Simulation summary

Au5Ag2 (space group P-1), neutral gold-on-silver antisite defect, silver-rich, 28 atoms/cell by SevenNet-0 (machine-learned potential) → ΔE_f 0.18 eV
Ti5TaCo4 (space group P4/mmm) by r2SCAN+rVV10 → calculated E_gap 0.00 eV
tetragonal barium peroxide (space group I4/mmm), aluminum-on-oxygen substitution, on 1 of 32 sublattice sites by WC → total spin moment per cell 0.919 μB, largest local magnetic moment (spin contribution) 0.026 μB
LiAg3Ru2O6 (space group C2/m), (010) facet, 4.4 Å thick by HSE12 → calculated E_gap 0.75 eV [experiment: bulk LiAg3Ru2O6 (C2/m): band gap 0.1 eV (powder, optical conductivity)]